DFT results

1. lead monoselenide (PbSe), two-dimensional crystal, +0.5% uniaxial strain in its plane, at right angles to a shortest lattice vector: DFT (PBEsol) electron effective mass m* 0.12 m0
2. CaSbSe₃ (No. 148): PET-OMAD-S+D3(BJ) (machine-learned potential) frequency of the lowest Γ-point optical mode (negative values denote imaginary frequencies) 40.45 1/cm
3. lead difluoride (PbF₂) (No. 225): MACE-MPA-0 (machine-learned potential) V/N 18.1 A^3/atom; vs measured: volume = 18.02 Å³/atom (diffraction)
4. SnSiO4 (Cmmm): GW (G0W0@PBEsol) computed energy gap 4.28 eV
5. AgCuSn₂ (No. 51): LAK DOS within ~0.2 eV of EF 0.331 states/eV per atom
6. Ti5CN4 (R-3m), -3% biaxial strain in the (11-20) plane: DFT (LDA) computed energy gap 0.00 eV
7. Fe₃Li (No. 221): DFT (PBEsol) V/N 10.6 A^3/atom
8. zinc-blende GeC (F-43m): DFT (r2SCAN) V/N 11.9 A^3/atom